With optB88-vdW, we obtain for Al3B5N8 (Pmm2) a theoretical VBM–CBM gap of 3.50 eV.

Calculations on HfVN2 (P-6m2) with LAK yield a theoretical VBM–CBM gap of 0.00 eV.

Calculations on 4H-SnSe2 with DFT (LDA) yield a theoretical VBM–CBM gap of 0.00 eV. Measurements on SnSe2 (1T layered hexagonal (trigonal), P-3m1) find a band gap of 1.21 eV (77.6 K, scanning tunneling spectroscopy).

Calculations on ZnMg3Se4 (Cm) with HSE06@PBE yield a theoretical VBM–CBM gap of 2.91 eV.

With DFT (PBEsol), we obtain for Si5CGe4 (R3m) (+2% (0001) biaxial strain) a theoretical VBM–CBM gap of 0.00 eV.

Calculations on PbBa2GeF12 (C2/m) (-4.5% [010] uniaxial strain) with DFT (LDA) yield a theoretical VBM–CBM gap of 3.23 eV.

With HSE06@PBE, we obtain for MgSiO3 (R3c) (+3% uniaxial strain along [0001]) a theoretical VBM–CBM gap of 6.53 eV. Experiment gives unstrained MgSiO3 (enstatite, Pbca) a band gap of 8.8 eV (300 K, normal-incidence specular reflectance).

With PBE+D3, we obtain for InBP2 (R3m) (at 4.5 GPa) a theoretical VBM–CBM gap of 0.00 eV.